Computed values

| Crystal | Space group | System | Functional | Remark | Result | observed |
|---|---|---|---|---|---|---|
| CuCdAlS3 | Cm | - | SevenNet-0 (machine-learned potential) | without LO-TO splitting | highest phonon wavenumber at q = 0 (without LO–TO splitting) 432 cm⁻¹ | - |
| TiTaCu | P4/nmm | - | vdW-DF-cx | - | density of states within about 0.2 eV of the Fermi energy 0.911 states/eV per atom | - |
| orthorhombic yttrium indium oxide | - | - | HSE06 hybrid DFT | - | calculated band gap Eg 4.28 eV | YInO3 (P63cm): band gap = 3.8 eV (powder, diffuse reflectance edge) |
| CuAu-ordered CuInS2 | P-4m2 | +1.5% biaxial strain in the (110) plane | LC-ωPBE | - | calculated band gap Eg 6.19 eV | unstrained CuInS2 (I-42d): band gap = 1.5 eV (optical absorption and thermoreflectance) |
| Ba3WO6 (tribarium tungstate) | C2/m | - | r²SCAN+D3(BJ)-ATM | - | one-third of the trace of the high-frequency dielectric tensor 4.196; orientationally averaged refractive index in the long-wavelength limit 2.049 | - |
| MgSc2Pd3 | P4/mmm | [110] axis strained uniaxially by +2.4% | r2SCAN meta-GGA | without LO-TO splitting | highest phonon wavenumber at q = 0 (without LO–TO splitting) 283 cm⁻¹ | - |
| NiPtCuAl | Pmmm | - | DFT (PBEsol) | - | bulk modulus B0 205 GPa | - |
| CdY3C | Pm-3m | on the lattice of MgY3C | DFT-LDA | doubtful: the average over energy may be far from the value at the Fermi level itself, and can even change the other way | density of states within about 0.2 eV of the Fermi energy 1.438 states/eV per atom | - |
| HfV2N | P4/nmm | - | DFT (PBEsol) | - | lowest Γ-point phonon frequency excluding acoustic modes (imaginary reported as negative) 88.79 cm⁻¹ | - |
| ScSb (scandium antimonide) | P63/mmc | pressurized to 1 GPa | r2SCAN meta-GGA | - | mean atomic volume 25.6 Å³/atom | ScSb (Fm-3m) at ambient pressure: volume = 25.05 Å³/atom (diffraction) |
| AgCuHgSnTe4 | I-4 | - | PET-OMAD-S (machine-learned potential) | - | elastic stiffness constant C44 20.14 GPa; Voigt-Reuss-Hill Poisson ratio ν_VRH 0.362; speed of sound (longitudinal, polycrystalline) 3.084 km s⁻¹; shear sound speed (polycrystalline) 1.434 km s⁻¹; θD from elastic constants 152.6 K | - |
| BaMg2AuZn | I4mm | - | PET-MAD-S 1.6 (machine-learned potential) | - | lowest Γ-point phonon frequency excluding acoustic modes (imaginary reported as negative) 71.90 cm⁻¹ | - |
| Mg2CdZn2O5 | R3m | - | r2SCAN meta-GGA | - | calculated band gap Eg 1.38 eV | - |
| V3In | Pm-3n | constrained to the Ta3In lattice | HSE12s | - | density of states within about 0.2 eV of the Fermi energy 0.359 states/eV per atom; spin polarization near EF -4.06 %; largest atomic spin magnetic moment 1.920 μ_B | - |
| Ba2Zn2O2SeTe | P3m1 | - | SOGGA | doubtful: it includes the strain energy of another functional's geometry | E_f -1.67 eV per atom | - |
| BeLiVO4 | I-4 | +0.75% biaxial strain in the (100) plane | DFT (PBEsol) | without LO-TO splitting | highest phonon wavenumber at q = 0 (without LO–TO splitting) 874 cm⁻¹ | - |
| SnSeTe | P3m1 | - | rVV10 | - | mean atomic volume 29.3 Å³/atom | - |
| UNBr (uranium nitride bromide) | P4/nmm | - | r2SCAN meta-GGA | - | largest atomic spin magnetic moment 1.621 μ_B | - |
| CdBr2 | P3m1 | - | r²SCAN+D3(BJ) | - | calculated band gap Eg 3.50 eV | CdBr2 (R-3m): band gap = 4.5 eV |
| HfTi2Pt4As4 | I-42m | - | DFT (PBEsol) | - | elastic stiffness constant C13 119.1 GPa; elastic stiffness constant C33 167.5 GPa; elastic stiffness constant C44 52.71 GPa; Voigt-Reuss-Hill Poisson ratio ν_VRH 0.363; speed of sound (longitudinal, polycrystalline) 4.249 km s⁻¹; shear sound speed (polycrystalline) 1.969 km s⁻¹ | - |
| LaPtAsF | P4/nmm | - | DFT (PBEsol) | - | elastic stiffness constant C33 164.6 GPa; elastic stiffness constant C44 63.14 GPa; Voigt-Reuss-Hill Poisson ratio ν_VRH 0.314; speed of sound (longitudinal, polycrystalline) 4.255 km s⁻¹; shear sound speed (polycrystalline) 2.217 km s⁻¹; θD from elastic constants 284.4 K | - |
| VFe2Al | Fm-3m | - | DFT-LDA | doubtful: it includes the strain energy of another functional's geometry | E_f -0.52 eV per atom | - |
| Sn3InO | Pm-3m | - | DFT (PBEsol) | - | bulk modulus B0 64 GPa | - |
| Si3C | P-4m2 | - | PET-OMat-S (machine-learned potential) | - | mean atomic volume 14.9 Å³/atom | - |
| MgCdGe2P3As | P1 | +4.5% [010] uniaxial strain, lateral dimensions fixed | DFT (PBEsol) | - | strain-induced change in total energy 14.21 meV atom⁻¹; uniaxial stress (+ tensile, − compressive) 4.376 GPa | - |
| Cu2CdSiSe2Te2 | Fmm2 | - | DFT-LDA | - | lowest Γ-point phonon frequency excluding acoustic modes (imaginary reported as negative) 42.22 cm⁻¹ | - |
| ZrZnCu4 | F-43m | constrained to the ZrAuCu4 lattice | PET-OMat-S (machine-learned potential) | - | lowest Γ-point phonon frequency excluding acoustic modes (imaginary reported as negative) 91.16 cm⁻¹ | - |
| Sn2Ge2S2TeSe | Pm | - | r²SCAN+rVV10 | - | E_f -0.34 eV per atom | - |
| MgCuZn2 | I-4m2 | constrained to the MgAgZn2 lattice | DFT (PBEsol) | - | density of states within about 0.2 eV of the Fermi energy 0.274 states/eV per atom; average Fermi velocity 10.33 10⁵ m/s; direction-averaged Drude plasma frequency 7.628 eV; intraband plasma energy for polarisation parallel to the basal plane 7.829 eV; free-carrier plasma energy in the c direction 7.209 eV; (ρλ)_avg over directions 10.00 10⁻¹⁶ Ω m² | - |
| Li2NbAsO6 | R-3 | - | r²SCANh | - | calculated minimum vertical band gap 4.567 eV | - |
| Ba2AgCuAs2 | P-6m2 | - | r2SCAN meta-GGA | without LO-TO splitting | highest phonon wavenumber at q = 0 (without LO–TO splitting) 184 cm⁻¹ | - |
| Ni2Ag2SnSb | P4mm | constrained to the Ag2Au2SnSb lattice | HSE06 hybrid DFT | - | density of states within about 0.2 eV of the Fermi energy 0.475 states/eV per atom | - |